We ran M11 on orthorhombic Ga2AlN3 in C222, no. 21 and found that its calculated lowest direct band-gap energy E_dir is 9.327 eV. Experiment gives Ga2AlN3 (alloy, P63mc) a band gap of 4.09 eV (film, photoluminescence peak).